Calculated properties

Task: estimate the r2SCAN meta-GGA result for an In atom occupying a Hf lattice site (InHf) in HfSrO<sub>3</sub> (Pnma, No. 62) (1 of 8 replaced).
Answer: cell length a 5.806 Å, cell length b 8.179 Å, lattice constant c 5.775 Å, average bond length at the dopant site (6 nearest neighbors) 2.138 Å and ΔV<sub>atom</sub>/V<sub>atom</sub> 0.427 %

Q: What does DFT (PBEsol) give for Al<sub>7</sub>Cu<sub>4</sub>Co<sub>3</sub> (P4/mmm, No. 123)?
A: The cell length a is 2.903 Å and the lattice constant c is 20.22 Å.

Task: estimate the r2SCAN meta-GGA result for Fe substituting for Co in MoRuCoAl9 (R3) (1 in 4).
Answer: cell length a 4.865 Å, lattice constant c 25.45 Å and average bond length at the dopant site (12 nearest neighbors) 2.703 Å

Q: What does DFT (PBEsol) give for Ga substituting for Co in D019 WCo3 (P63/mmc) (8.33% Ga)?
A: The cell length a is 5.089 Å, the lattice constant c is 4.077 Å, the average bond length at the dopant site (12 nearest neighbors) is 2.543 Å and the ΔV<sub>atom</sub>/V<sub>atom</sub> is 2.092 %.

Q: What does DFT (PBEsol) give for Bi<sub>2</sub>PdRhBa (P2<sub>1</sub>/m, No. 11)?
A: The cell length a is 4.888 Å, the cell length b is 4.832 Å, the lattice constant c is 10.56 Å, the theoretical density is 10.19 g/cc, the mean nearest-neighbour distance is 2.828 Å and the conventional-cell β is 91.74 degrees.

In the lab, PtNiLa2O6 (P21/c) shows a = 5.574, b = 5.63 Å (X-ray powder Rietveld, on the paper's own axes).
Task: estimate the r2SCAN meta-GGA result for PtNiLa<sub>2</sub>O<sub>6</sub> (P2<sub>1</sub>/c, No. 14).
Answer: cell length a 5.564 Å, cell length b 5.660 Å and lattice constant c 9.647 Å

Task: estimate the r2SCAN meta-GGA result for AlScY<sub>6</sub>N<sub>8</sub> (R-3m, No. 166).
Answer: cell length a 3.370 Å and lattice constant c 65.58 Å

Task: estimate the r2SCAN meta-GGA result for a Zn atom occupying an In lattice site (ZnIn) in Fe<sub>2</sub>CuInSe<sub>4</sub> (I-42m, No. 121) (1 of 4 replaced).
Answer: cell length a 5.640 Å, lattice constant c 11.58 Å, average bond length at the dopant site (4 nearest neighbors) 2.458 Å and ΔV<sub>atom</sub>/V<sub>atom</sub> -1.892 %

Q: What does r2SCAN meta-GGA give for an Ag atom occupying a Cu lattice site (AgCu) in CrInCuS<sub>4</sub> (Imma, No. 74) (1 of 4 replaced)?
A: The cell length a is 7.122 Å, the cell length b is 7.364 Å, the lattice constant c is 10.35 Å, the average bond length at the dopant site (4 nearest neighbors) is 2.461 Å and the ΔV<sub>atom</sub>/V<sub>atom</sub> is 2.142 %.

Q: What does r2SCAN meta-GGA give for Ba2FeBiO6 (I4/mmm) (remark: not the ground state)?
A: The cell length a is 5.860 Å and the lattice constant c is 8.288 Å.

Task: estimate the r2SCAN meta-GGA result for Ga<sub>4</sub>P<sub>3</sub>As (I-42m, No. 121).
Answer: cell length a 5.507 Å and lattice constant c 10.99 Å

Task: estimate the DFT (PBEsol) result for a Zn atom occupying a Cu lattice site (ZnCu) in CuAg<sub>7</sub> (Fm-3m, No. 225) (1 of 4 replaced).
Answer: cell length a 8.026 Å, average bond length at the dopant site (12 nearest neighbors) 2.853 Å and ΔV<sub>atom</sub>/V<sub>atom</sub> 0.435 %

Task: estimate the r2SCAN meta-GGA result for a F atom occupying an O lattice site (FO) (site 2 of 3) in Ti<sub>2</sub>LaKO<sub>6</sub> (Imm2, No. 44) (1 of 24 replaced).
Answer: cell length a 5.519 Å, cell length b 7.848 Å, lattice constant c 5.528 Å, average bond length at the dopant site (2 nearest neighbors) 2.115 Å and ΔV<sub>atom</sub>/V<sub>atom</sub> 0.588 %

Task: estimate the r2SCAN meta-GGA result for Sr substituting for K (next to 4 F and 2 H) in K2HF (P4/mmm) (1 in 16).
Answer: cell length a 3.886 Å, lattice constant c 5.494 Å, average bond length at the dopant site (6 nearest neighbors) 2.487 Å and ΔV<sub>atom</sub>/V<sub>atom</sub> 2.866 %

Q: What does r²SCAN+D3(BJ) give for a Mo atom occupying a P lattice site (MoP) in PH<sub>4</sub>I (P4/nmm, No. 129) (1 of 8 replaced)?
A: The cell length a is 6.351 Å, the lattice constant c is 4.433 Å, the average bond length at the dopant site (4 nearest neighbors) is 1.682 Å and the ΔV<sub>atom</sub>/V<sub>atom</sub> is -1.279 %.

Task: estimate the r2SCAN meta-GGA result for Cu<sub>3</sub>W<sub>4</sub>YO<sub>12</sub> (Im-3, No. 204).
Answer: cell length a 7.576 Å, theoretical density 9.218 g/cc, mean nearest-neighbour distance 2.033 Å and average bond length from W to its 6 closest atoms 1.981 Å

Task: estimate the r2SCAN meta-GGA result for TiPd7 (I4/mmm).
Answer: cell length a 3.900 Å, lattice constant c 15.63 Å, theoretical density 11.08 g/cc, mean nearest-neighbour distance 2.724 Å and average bond length from Ti to its 12 closest atoms 2.728 Å

Task: estimate the r2SCAN meta-GGA result for GaAgMg<sub>2</sub>Ba (I4mm, No. 107).
Answer: cell length a 4.771 Å and lattice constant c 11.54 Å

Q: What does r2SCAN meta-GGA give for Hg substituting for In in Ti6MnIn2 (P-62m) (1 in 6)?
A: The cell length a is 7.665 Å, the lattice constant c is 3.126 Å, the average bond length at the dopant site (11 nearest neighbors) is 2.960 Å and the ΔV<sub>atom</sub>/V<sub>atom</sub> is -0.302 %.

Task: estimate the r2SCAN meta-GGA result for a Pb atom occupying a Sn lattice site (PbSn) in SnNbK<sub>2</sub>O<sub>6</sub> (Fm-3m, No. 225) (1 of 4 replaced).
Answer: cell length a 8.129 Å, average bond length at the dopant site (6 nearest neighbors) 2.125 Å and ΔV<sub>atom</sub>/V<sub>atom</sub> 1.687 %

Q: What does r2SCAN meta-GGA give for a S atom occupying a Te lattice site (STe) in Hg<sub>3</sub>CdSe<sub>3</sub>Te (R3m, No. 160) (1 of 4 replaced)?
A: The cell length a is 8.805 Å, the lattice constant c is 10.80 Å, the average bond length at the dopant site (4 nearest neighbors) is 2.574 Å and the ΔV<sub>atom</sub>/V<sub>atom</sub> is -2.041 %.

Q: What does DFT (PBEsol) give for an Au atom occupying a Ni lattice site (AuNi) (next to 2 Ni and 10 Pt) in Ni<sub>3</sub>Pt<sub>13</sub> (Amm2, No. 38) (1 of 6 replaced)?
A: The cell length a is 7.718 Å, the cell length b is 7.743 Å, the lattice constant c is 7.752 Å, the average bond length at the dopant site (12 nearest neighbors) is 2.771 Å and the ΔV<sub>atom</sub>/V<sub>atom</sub> is 1.269 %.

Q: What does r2SCAN meta-GGA give for InSr<sub>2</sub>NaBr<sub>6</sub> (R3, No. 146)?
A: The cell length a is 7.831 Å and the lattice constant c is 20.67 Å.

Q: What does r2SCAN meta-GGA give for W2Mo (I4/mmm)?
A: The cell length a is 3.162 Å, the lattice constant c is 9.483 Å, the theoretical density is 16.24 g/cc, the mean nearest-neighbour distance is 2.737 Å and the closest atom–atom distance is 2.737 Å.

Task: estimate the r2SCAN meta-GGA result for a P atom occupying a Si lattice site (PSi) (site 8 of 13) in GeSi<sub>13</sub> (Cm, No. 8) (x_P = 3.85%).
Answer: cell length a 16.67 Å, cell length b 3.877 Å, lattice constant c 9.378 Å, average bond length at the dopant site (4 nearest neighbors) 2.337 Å and ΔV<sub>atom</sub>/V<sub>atom</sub> -0.932 %

Q: What does r2SCAN meta-GGA give for a H atom occupying an O lattice site (H<sub>O</sub>) (site 1 of 3) in V<sub>2</sub>Mg<sub>3</sub>O<sub>8</sub> (Cmce, No. 64) (1 of 16 replaced)?
A: The cell length a is 6.071 Å, the cell length b is 11.49 Å, the lattice constant c is 8.255 Å, the avg. dopant–NN distance is 1.872 Å and the ΔV<sub>atom</sub>/V<sub>atom</sub> is 0.711 %.

Task: estimate the HSE06 hybrid DFT result for SnZn<sub>4</sub>GeO<sub>8</sub> (C2/m, No. 12).
Answer: cell length a 10.49 Å, cell length b 5.942 Å and lattice constant c 6.063 Å

Q: What does r2SCAN meta-GGA give for Al<sub>2</sub>Ga<sub>2</sub>PAs<sub>3</sub> (Fmm2, No. 42)?
A: The cell length a is 7.951 Å, the cell length b is 7.956 Å and the lattice constant c is 11.22 Å.

Task: estimate the r2SCAN meta-GGA result for CuAgNa<sub>4</sub>P<sub>2</sub> (C2/m, No. 12).
Answer: cell length a 7.037 Å, cell length b 8.611 Å and lattice constant c 5.367 Å

Task: estimate the r²SCAN+D3(BJ) result for MoWSSe<sub>3</sub> (P2<sub>1</sub>/m, No. 11).
Answer: cell length a 5.657 Å, cell length b 3.269 Å, lattice constant c 12.92 Å, theoretical density 7.627 g/cc, mean nearest-neighbour distance 2.463 Å and conventional-cell β 90.45 degrees

Q: What does r2SCAN meta-GGA give for a Ge atom occupying a P lattice site (GeP) (site 1 of 2) in Ga<sub>5</sub>P<sub>3</sub>Sb<sub>2</sub> (Imm2, No. 44) (1 of 9 replaced)?
A: The cell length a is 4.013 Å, the cell length b is 20.38 Å, the lattice constant c is 5.751 Å, the average bond length at the dopant site (4 nearest neighbors) is 2.419 Å and the ΔV<sub>atom</sub>/V<sub>atom</sub> is 0.662 %.

Task: estimate the r2SCAN meta-GGA result for an Ag atom occupying a Mg lattice site (AgMg) in CuSc<sub>3</sub>Mg<sub>2</sub> (P4/mmm, No. 123) (1 of 8 replaced).
Answer: cell length a 3.285 Å, lattice constant c 11.64 Å, average bond length at the dopant site (12 nearest neighbors) 3.152 Å and ΔV<sub>atom</sub>/V<sub>atom</sub> -2.120 %